First-principles data

DFT-r2SCAN gives a neutral B interstitial in Ti3Cu (Pm-3n) (32-atom cell) a largest displacement of a host atom of 0.697 Å.

DFT-PBEsol predicts that plutonium(III) oxysulfide (P-3m1, No. 164) has a maximum local spin moment of 4.201 μ_B.

HISS predicts that Ba$_{2}$CaO$_{12}$PbTi$_{4}$ (Fmm2, No. 42) (remark: doubtful: the cell and its end members may not have kept one structure) has a ΔH$_{mix}$ relative to BaPbTi$_{2}$O$_{6}$ (Pmm2) and BaCaTi$_{2}$O$_{6}$ (Pmm2) of 1.466 meV/atom.

PBEsol+DMFT predicts that Au substituting for Fe (next to 4 Fe and 4 Ga) in D03 Fe3Ga (Fm-3m) (1 in 24) has a maximum long-time d-shell magnetic moment in the paramagnetic phase of 2.396 μ_B and a largest instantaneous d-electron local moment of 2.658 μ_B.

DFT-r2SCAN predicts that the (100) surface of Au$_{2}$Pd$_{6}$Pt (C2/m, No. 12) (4.2 Å thick layer) has a specific surface energy of 1.64 J m⁻².

DFT (LDA) predicts that a nanosheet of Cu$_{2}$MoSe$_{4}$ (I-42m, No. 121) (3 layers thick) has a reciprocal of the direction-averaged inverse hole effective mass of 0.722 m0.

DFT-r2SCAN gives substitutional Ga on the Al site (site 6 of 7) in Al$_{4}$Mo (Cm, No. 8) (substitution level 1/24) an a-axis length of 5.242 Å, a unit cell dimension b of 17.71 Å, a length of lattice vector c of 5.200 Å, a mean dopant-site bond length (CN = 12) of 2.853 Å and a volume change per atom of 0.138 %.

DFT-HSE06 gives Li$_{3}$NaO$_{4}$Pt (Cm, No. 8) a formation enthalpy of -1.29 eV per atom.

In the lab, Al0.5In0.5P (alloy, F-43m) shows a smallest direct gap of 2.69 eV (film, 5 K). r²SCAN+rVV10 gives AlInP$_{2}$ (Aem2, No. 39) a computed widest DOS gap near the Fermi level E$_{F}$ of 1.805 eV and a computed energy gap between occupied and unoccupied states of 1.805 eV.

DFT-PBEsol gives the (010) surface of RbTlAu2I4 (I222) (8.5 Å film) a VBM depth below vacuum of 5.55 eV.

DFT-r2SCAN predicts that the (010) surface of BaCs$_{2}$I$_{4}$ (C2/m, No. 12) (7.6 Å thick layer) has a specific surface energy of 0.23 J m⁻².

mBEEF predicts that substitutional Cd on the Sb site in As$_{2}$SbSn$_{4}$ (I-42m, No. 121) (substitution level 1/5) (remark: doubtful: it includes the strain energy of another functional's geometry) has an energy of substitution of -0.17 eV.

DFT-HSE06 predicts that the (001) surface of Cu$_{8}$Pt (I4/mmm, No. 139) (7.3 Å thick layer) has a computed electronic band gap of 0.00 eV.

DFT-r2SCAN predicts that substitutional Co on the Sn site in NiAs-type PtSn (P6$_{3}$/mmc, No. 194) (substitution level 1/16) has an electronic DOS in a window of about ±0.4 eV centered on the Fermi energy of 0.392 states/eV per atom, a spin polarisation near the Fermi level of -11.03 %, a net spin magnetic moment per cell of 2.515 μ_B and a maximum local spin moment of 2.363 μ_B.

WC gives Ta2Pt (I4/mmm) an electronic DOS in a window of about ±0.2 eV centered on the Fermi energy of 0.971 states/eV per atom and a mean magnitude of the group velocity on the Fermi surface of 3.893 10⁵ m/s.

vdW-DF3-opt2 gives a film with its surfaces parallel to the (110) planes of IrMo (roughly 10 Å in thickness, corresponding to a {100} face of the cubic parent) a work function Φ of 4.92 eV.

DFT-r2SCAN predicts that the (110) surface of As$_{2}$BaCaZn (Cmc2$_{1}$, No. 36) (16.7 Å thick layer) (remark: doubtful: it includes the strain energy of another functional's geometry) has a specific surface energy of 0.91 J m⁻².

DFT (LDA) gives Ag$_{2}$HfPt$_{12}$Zr (I4/mmm, No. 139) an electronic DOS in a window of about ±0.4 eV centered on the Fermi energy of 0.791 states/eV per atom.

As measured, bulk SnS2 (berndtite, P-3m1) has a band gap of 2.1 eV. DFT-HSE06 gives the (110) surface of tin disulfide (I-42d, No. 122) (6.1 Å thick layer) a computed electronic band gap of 2.14 eV.

DFT-r2SCAN gives AgHoTe$_{2}$ (P-42$_{1}$m, No. 113) a maximum local spin moment of 3.865 μ_B.

DFT-PBEsol gives Br$_{4}$CsLi$_{2}$Rb (Imm2, No. 44) a formation enthalpy of -1.77 eV per atom.

WC predicts that substitutional Ni on the Pt site (14-fold site) in CaPt$_{3}$Sc$_{2}$ (P4/mmm, No. 123) (substitution level 1/12) (remark: doubtful: it includes the strain energy of another functional's geometry) has an energy of substitution of 1.64 eV.

HLE16 predicts that substitutional Bi on the Te site (next to 4 Cd) in Cd$_{4}$HgTe$_{6}$Zn (R3, No. 146) (substitution level 1/12) has a maximum local spin moment of 0.346 μ_B.

DFT-HSE06 gives the (001) surface of Ag$_{6}$Au$_{5}$Ga (Immm, No. 71) (11.9 Å thick layer) a work function Φ of 4.53 eV.

DFT (LDA) gives the neutral vanadium vacancy (next to 2 Rh and 6 V) in RhV$_{7}$ (Im-3m, No. 229) (32-site supercell, μ_Rh at the Rh-rich limit) (remark: doubtful: it includes the strain energy of another functional's geometry) a formation energy E$_{f}$ of 3.06 eV.

DFT-PBEsol gives Ba$_{2}$S$_{3}$Se$_{2}$Si (Cm, No. 8) an atomic volume of 27.4 Å3/atom.

DFT-r2SCAN predicts that V12Co3Pd (Fm-3) has a density of 7.325 g/cm^3, a nearest-neighbor distance averaged over all atoms of 2.383 Å, an a-axis length of 9.326 Å, an avg. distance from Co to its 12 NNs of 2.590 Å and an avg. distance from Pd to its 12 NNs of 2.657 Å.

PET-OMat-S (machine-learned potential) gives the (010) surface of Al$_{2}$Au$_{2}$Zn (Pmmn, No. 59) (8.7 Å thick layer) a specific surface energy of 0.84 J m⁻².

DFT-r2SCAN predicts that the (100) surface of Co$_{2}$NiRh (I4/mmm, No. 139) (5.4 Å thick layer) has a work function Φ of 4.69 eV.

PET-OMat-S (machine-learned potential) predicts that Ni$_{3}$PdSc$_{4}$ (R-3m, No. 166) (remark: without LO-TO splitting) has a maximum zone-center phonon frequency (no LO-TO splitting) of 250 cm⁻¹.

DFT (LDA) gives the (110) surface of AlCo$_{2}$Zr (Fm-3m, No. 225) (6.4 Å thick layer) a maximum local spin moment of 0.000 μ_B.

HISS gives substitutional Bi on the Sn site in In$_{2}$Se$_{4}$SnY (P2/m, No. 10) (substitution level 1/4) an electronic DOS in a window of about ±0.4 eV centered on the Fermi energy of 0.170 states/eV per atom.